Simulation summary

CoNiB (space group Fmmm), -2.4% biaxial strain in the (100) plane
functional: PBEsol
cell volume per atom: 8 A^3/atom

monoclinic Sc3CoBC3 (space group Cm, #8), uniaxially strained by -0.75% along [100]
functional: PBE
a: 12.90 Å
unit-cell parameter b: 3.412 Å
c-axis length: 4.437 Å
volumetric mass density: 4.337 g/cm^3
mean nearest-neighbour (NN) spacing: 1.882 Å
smallest first-neighbour distance of cobalt: 2.091 Å

Sn (space group Imma), -1.5% biaxial strain in the (001) plane
functional: PET-OMAD-S (machine-learned potential)
remark: doubtful
cell volume per atom: 26 A^3/atom
experimental value: unstrained Sn (I41/amd): volume 27.06 Å³/atom (298 K, diffraction)

rhombohedral Ru-Co-Ni compound RuCoNi2 (space group R-3m, #166)
functional: PBEsol
volumetric mass density: 10.17 g/cm^3
mean nearest-neighbour (NN) spacing: 2.475 Å
a: 2.535 Å
c-axis length: 24.42 Å
average Ru-site bond length (12 nearest neighbors): 2.546 Å

GeSc2SeTe3 (space group Imm2), -0.75% biaxial strain in the (100) plane
functional: PBEsol
strain-induced change in total energy: 1.538 meV atom⁻¹
mean in-plane stress (negative in compression): -1.155 GPa

orthorhombic indium bromide (InBr) (space group Cmcm, #63)
functional: PBE
computed Eg^dir: 1.239 eV
experimental value: smallest direct gap 2.33 eV (2 K, polarised reflection)

zinc-blende GaP
functional: PBE+D3
Poisson's ratio from the Hill-averaged bulk and shear moduli: 0.250
estimated Vickers hardness (empirical correlation): 7.452 GPa
polycrystalline P-wave velocity: 6.091 km s⁻¹
transverse sound velocity vt of the polycrystalline aggregate: 3.515 km s⁻¹
elastic Debye temperature θD: 421.6 K
experimental value: Poisson's ratio 0.244 (isotropic average of measured elastic constants), Knoop hardness 945 kgf/mm², or 9.27 GPa (zincblende), longitudinal speed of sound 6.32 km/s (298 K), transverse speed of sound 3.75 km/s, Debye temperature 446 K (sphalerite)

HfSn2SiO8 (space group Cmmm)
functional: MACE-MPA-0 (machine-learned potential)
incompressibility: 196 GPa

cubic manganese nickel arsenide (Mn6Ni16As7) (space group Fm-3m, #225)
functional: PBE
a: 11.32 Å
experimental value: a = 11.4 Å (diffraction)

monoclinic Al3As2Sb (space group Cm, #8), biaxially strained by +1% in the (001) plane
functional: LDA
cell volume per atom: 25 A^3/atom

tetragonal niobium phosphide (NbP) (space group I41md, #109), biaxially strained by +1.5% in the (110) plane
functional: PBEsol
softest optical mode frequency at q = 0 (negative if unstable): 179.5 cm⁻¹

CdHgTe2 (space group P3m1)
functional: MACE-MPA-0 (machine-learned potential)
enthalpy of formation: -0.3 eV atom⁻¹

monoclinic cobalt nickel carbide (Co3NiC2) (space group Pm, #6)
functional: SevenNet-0 (machine-learned potential)
softest optical mode frequency at q = 0 (negative if unstable): 129.6 cm⁻¹

TlGaSeTe (space group P-6m2)
functional: LDA
remark: doubtful
Voigt–Reuss–Hill shear modulus: 14.52 GPa
modulus of elasticity (Hill average): 37.68 GPa
single-crystal elastic constant C11: 64.45 GPa
single-crystal elastic constant C12: 23.81 GPa
single-crystal elastic constant C13: 15.87 GPa
single-crystal elastic constant C33: 45.23 GPa

rhombohedral Ga2AsBi (space group R3m, #160)
functional: SCAN
density of states within about 0.2 eV of the Fermi energy: 0.089 states/eV per atom

AgP2SbSe6 (space group C2)
functional: HSE06@PBE
computed electronic band gap: 1.6 eV